Calculated properties

Compound & Symmetry & Case & experimental value & Method & Remark & Result \\
\hline
Y4CuO7 & C2/m & - & - & MACE-MPA-0 (machine-learned potential) & - & frequency of the lowest Γ-point optical mode (negative values denote imaginary frequencies) 99.12 cm^-1 \\
YAlB2O6 & R-3 & - & - & SevenNet-0 (machine-learned potential) & - & formation enthalpy -2.95 eV atom⁻¹ \\
B2 TiAu & Pm-3m & at 2.5 GPa & TiAu (Pm-3m) at ambient pressure: volume 17.23 Å³/atom (diffraction) & PBEsol & - & average volume per atom 16.4 A^3/atom \\
SeO2 & P212121 & +2.4% shear strain between [100] and [001] & - & rev-vdW-DF2 & - & effective mass of electrons 0.85 m₀ \\
CaMgPH & R-3m & - & - & PBEsol & - & hole conductivity effective mass (directional harmonic mean) 0.357 m₀; shear modulus (VRH average) 39.07 GPa; Hill-averaged Young's modulus 94.18 GPa; elastic constant C11 113.3 GPa; elastic constant C12 36.55 GPa \\
RbAg2AuS2 & C2/c & - & - & r²SCAN & - & effective mass of electrons 0.43 m₀ \\
Ca2ZnSb2 & C2/m & +2% biaxial strain in the (010) plane & - & N12 & - & electronic DOS in a window of about ±0.2 eV centered on the Fermi energy 0.200 states/eV per atom \\
Ti5Cr3C2N2 & C2 & on the lattice of Ti5Mo3C2N2 & - & PBEsol & - & electronic DOS in a window of about ±0.4 eV centered on the Fermi energy 0.802 states/eV per atom; degree of spin polarisation around EF 5.04 %; largest single-site spin moment (m_max) 1.066 Bohr magnetons \\
Cu2Ga2S3Te & C2 & - & - & MACE-MPA-0 (machine-learned potential) & - & bulk modulus B0 61 GPa \\
Mg6Te5Se & C2/m & +1.2% shear strain between [001] and [010] & - & r2SCAN-L & - & calculated minimum direct band gap 0.951 eV \\
Co2NiAl5 & R-3m & at 1.5 GPa & - & r²SCAN & - & electronic DOS in a window of about ±0.2 eV centered on the Fermi energy 0.662 states/eV per atom; degree of spin polarisation around EF -56.19 %; largest single-site spin moment (m_max) 1.626 Bohr magnetons \\
Sr4SbNBr2 & P21/m & - & - & PET-OMat-S (machine-learned potential) & - & frequency of the lowest Γ-point optical mode (negative values denote imaginary frequencies) -34.05 cm^-1 \\
WMn4Al & F-43m & - & - & PBEsol+SOC & - & electronic DOS in a window of about ±0.2 eV centered on the Fermi energy 1.354 states/eV per atom; maximum absolute m_orb over all atomic sites 0.006 Bohr magnetons \\
AlB4N5 & I-4 & -1.5% uniaxial strain along [001] & - & r²SCAN & - & hole conductivity effective mass (directional harmonic mean) 0.613 m₀; total energy per atom referenced to zero strain 2.661 meV per atom; uniaxial stress (tension positive) -8.062 GPa \\
La4Se3 & R-3m & - & - & SCAN+rVV10 & - & average volume per atom 31.1 A^3/atom \\
AgYF4 & P4/mmm & - & - & r²SCAN & - & calculated minimum direct band gap 3.112 eV \\
WRu8 & I4/mmm & - & - & r²SCAN & - & electronic DOS in a window of about ±0.2 eV centered on the Fermi energy 1.080 states/eV per atom; shear modulus (VRH average) 175.3 GPa; Hill-averaged Young's modulus 447.0 GPa; elastic constant C11 607.3 GPa; elastic constant C12 131.3 GPa; elastic constant C13 254.8 GPa \\
Ta3Co2Cu3 & P-62m & - & - & MACE-MPA-0 (machine-learned potential) & without LO-TO splitting & highest-frequency Γ mode without LO–TO splitting 231 cm^-1 \\
Bi2Sb4O8BrCl & I4/mmm & - & - & r²SCAN & - & average volume per atom 16.7 A^3/atom \\
Ba4Pd4Li3CuZn4 & R3m & - & - & PET-OMat-S (machine-learned potential) & - & shear modulus (VRH average) 13.09 GPa; Hill-averaged Young's modulus 35.03 GPa; elastic constant C11 69.64 GPa; elastic constant C12 37.65 GPa; elastic constant C13 17.47 GPa; elastic constant C33 51.09 GPa \\
Tl2PdO2 & Immm & - & - & PBEsol & - & average volume per atom 16.7 A^3/atom \\
Fe9Co2Mn & P4/mmm & - & - & SevenNet-0 (machine-learned potential) & - & average volume per atom 11.4 A^3/atom \\
antimony selenide bromide (SbSeBr) & P3m1 & P3m1 order with 25% unlike pairs & - & r2SCAN+D3(BJ) & - & formation enthalpy -0.38 eV atom⁻¹ \\
Hf3Zr2TaN6 & P3m1 & - & - & PBEsol & - & formation enthalpy -1.75 eV atom⁻¹ \\
RbVBr3 & P63/mmc & - & ordered moment 1.53 μB (for V, neutron diffraction) & PBEsol & - & largest single-site spin moment (m_max) 2.584 Bohr magnetons \\
Zr2TaC2 & C2/c & - & - & PBEsol & - & formation enthalpy -0.78 eV atom⁻¹ \\
1T-niobium(IV) selenide & - & +1.2% uniaxial strain along [11-20] & - & optB88-vdW & - & electronic DOS in a window of about ±0.2 eV centered on the Fermi energy 0.655 states/eV per atom; average Fermi velocity 4.177 10⁵ m/s; total energy per atom referenced to zero strain 1.199 meV per atom; uniaxial stress (tension positive) 1.281 GPa \\
Cd2HgZnTe4 & Cm & +1.5% shear strain between [001] and [010] & - & r²SCAN & - & effective mass of electrons 0.06 m₀ \\
Fe6AlSnC2 & Fm-3m & - & - & optB86b-vdW+SOC & - & electronic DOS in a window of about ±0.2 eV centered on the Fermi energy 1.198 states/eV per atom; largest single-site spin moment (m_max) 0.951 Bohr magnetons; maximum absolute m_orb over all atomic sites 0.081 Bohr magnetons \\
Pt5Zn & P4/mmm & - & - & MS-B86bl & - & average volume per atom 14.7 A^3/atom \\
CoNiAgCu & Pmm2 & - & - & r²SCAN & - & bulk modulus B0 154 GPa \\
Mn2Fe3Co2Ni3 & P4/mmm & - & - & PBEsol & without LO-TO splitting & highest-frequency Γ mode without LO–TO splitting 298 cm^-1 \\